Calculated properties

When CdMg₆O₈Zn (space group C2/m) (uniaxial strain ε = +2.25% along [100]) is calculated with PBE, the hole conductivity effective mass (directional harmonic mean) is 1.050 m_e, the strain-induced change in total energy is 3.989 meV per atom and the uniaxial stress (+ tensile, − compressive) is 5.766 GPa. We ran MACE-MPA-0 (machine-learned potential) on Co₂PtRuSi₈ (space group Pmmm) and found that its formation energy is -0.4 eV/atom. We ran SevenNet-l3i5 (machine-learned potential) on EuSn3 (space group P4/mmm) and found that its formation energy is -0.5 eV/atom. When EuSn3 (AuCu3 type, Pm-3m) is measured, the formation enthalpy is -50.48 kcal/mol. We ran LDA on Fe₅Ni₃ (space group Cmmm) (remark: doubtful) and found that its density of states within about 0.2 eV of the Fermi energy is 1.363 states/eV per atom, its DOS spin polarization near E_F is 15.87 % and its highest spin magnetic moment among all atomic sites is 1.808 μ_B. We ran PBE on PbSiSn₂ (space group R3m) and found that its C13 is 21.49 GPa, its C33 is 72.20 GPa, its C44 is 19.47 GPa, its ν_VRH is 0.271, its speed of sound (longitudinal, polycrystalline) is 3.340 km s⁻¹ and its polycrystalline shear wave velocity is 1.871 km s⁻¹. We ran PBE on In₆LaSc (space group P4/mmm) (under biaxial strain of +3.6% in the (001) plane) and found that its calculated VBM–CBM gap is 0.0 eV. We ran PBE on SnC (tin monocarbide) (space group P3m1) and found that its V/N is 16 Å3/atom. We ran PBE on CuMo (space group P4/mmm) and found that its C13 is 152.1 GPa, its C33 is 246.4 GPa, its C44 is 115.9 GPa, its ν_VRH is 0.376, its speed of sound (longitudinal, polycrystalline) is 5.304 km s⁻¹ and its polycrystalline shear wave velocity is 2.368 km s⁻¹. We ran MS2 on TaB₂ (tantalum diboride) (space group P6/mmm) (lattice fixed to that of VB₂) and found that its density of states within about 0.2 eV of the Fermi energy is 0.242 states/eV per atom and its Fermi-surface average of v_F is 10.83 10⁵ m/s. We ran MEAM (force field) on wurtzite aluminium nitride (space group P6₃mc) (under uniaxial strain of +2.4% in the [0001] direction, other dimensions fixed) and found that its strain-induced change in total energy is 6.578 meV per atom and its uniaxial stress (+ tensile, − compressive) is 8.315 GPa. When HgLiP (space group F4̄3m) (under biaxial strain of +2% in the (111) plane) is calculated with LDA, the strain-induced change in total energy is 5.767 meV per atom and the average of the two in-plane principal stresses (tension taken as positive) is 2.533 GPa. When S (space group P3221) (at 1.5 GPa) is calculated with revPBE+D3, the electron band mass is 1.01 m_e. When AgLiN₂Pb (space group P4̄m2) is calculated with PBE, the calculated VBM–CBM gap is 0.0 eV. When B20 CoSi (space group P213) is calculated with GFN1-xTB (tight binding), the V/N is 11 Å3/atom. We ran RPBE on cubic sodium niobium oxide and found that its calculated minimum vertical band gap is 2.449 eV. In the lab, NaNbO3 (Pbcm) shows a smallest direct gap of 4.45 eV (295 K, spectroscopic ellipsometry). When CdGeO₆Zn₄ (space group R3) is calculated with CHGNet 0.3.0 (machine-learned potential), the Hill-averaged shear modulus G_H is 20.77 GPa, the Young's modulus (Voigt–Reuss–Hill average) is 57.63 GPa, the C11 is 115.2 GPa, the C12 is 74.69 GPa, the C13 is 57.93 GPa and the C33 is 158.3 GPa. When CaHf₂O₆Sr (space group P4/mmm) is calculated with MACE-MPA-0 (machine-learned potential), the min. optical phonon freq. at Γ (imag. as negative) is -134.6 cm^-1. We ran PBEsol on CuIn₃S₃Te₂ (space group P6̄2m) and found that its V/N is 34 Å3/atom. We ran optB88-vdW on O₆SnSr₂Ti (space group I4/m) (under biaxial strain of -1.2% in the (001) plane) (remark: doubtful) and found that its hole conductivity effective mass (directional harmonic mean) is 2.034 m_e. When Cd₄SeTe₃ (space group P3m1) (under biaxial strain of +1% in the (0001) plane) is calculated with PBEsol, the hole conductivity effective mass (directional harmonic mean) is 0.132 m_e, the strain-induced change in total energy is 1.269 meV per atom and the average of the two in-plane principal stresses (tension taken as positive) is 0.723 GPa. When MoSSe (space group P6̄m2) (under biaxial strain of +1% in the (0001) plane) is calculated with PBE+D3(BJ), the strain perpendicular to the (0001) plane is -0.360 %. We ran PBE on AlGaTi₂ (space group Cmmm) and found that its polycrystalline shear wave velocity is 3.764 km s⁻¹ and its Debye temperature from elastic wave velocities is 494.0 K. When As₃Cl₃Cs₄ (space group Cm) (ε_biax = +2% in the (001) plane, all other strains zero) is calculated with PBE, the calculated VBM–CBM gap is 0.5 eV. We ran PBE on LaLu2TiO6 (space group P3m1) and found that its magnetization M is 0.1 Bohr magnetons per atom. When HfO₆Pb₂Zr (space group R3m) is calculated with RPBE, the V/N is 15 Å3/atom. We ran PBE on CaPbTe₂ (space group P4/mmm) and found that its calculated minimum vertical band gap is 1.090 eV. We ran PBE on Pd₂Si (dipalladium silicide) (space group I4/mmm) and found that its density ρ is 8.504 g/cm³, its nearest-neighbor distance averaged over all atoms is 2.483 Å, its lattice parameter a is 3.984 Å, its cell length c is 5.929 Å and its average distance from the Pd site to its 10 nearest neighbors is 2.713 Å. Experiment gives Pd2Si (hexagonal, large cell, P-62m) a density of 9.46 g/cm³. When Al₃InO₆ (space group Cm) (ε_biax = -2.25% in the (100) plane, all other strains zero) is calculated with PBEsol, the hole conductivity effective mass (directional harmonic mean) is 2.574 m_e, the strain-induced change in total energy is 15.65 meV per atom and the average of the two in-plane principal stresses (tension taken as positive) is -10.55 GPa. When ScFe5Sn2C2 (space group I4/mmm) is calculated with PET-OMat-S (machine-learned potential) (remark: not the ground state), the formation energy is 0.0 eV/atom. We ran r2SCAN on AuGa (space group Pnma) and found that its lattice parameter a is 6.087 Å, its unit-cell edge length b is 3.665 Å, its cell length c is 6.360 Å, its density ρ is 12.48 g/cm³ and its nearest-neighbor distance averaged over all atoms is 2.601 Å. Experiment gives it a = 6.267, b = 3.421, c = 6.397 Å (diffraction, on the paper's own axes). We ran HSE06 on a free-standing 2D crystal of HfSeTe and found that its calculated minimum vertical band gap is 1.376 eV. When AlGa₂InO₆ (space group R3) (ordering with R3 symmetry, 23% of pairs unlike) is calculated with MACE-MPA-0+D3(BJ) (machine-learned potential), the total energy with respect to the R3 configuration with 54% unlike-atom pairs is 4.868 meV per atom.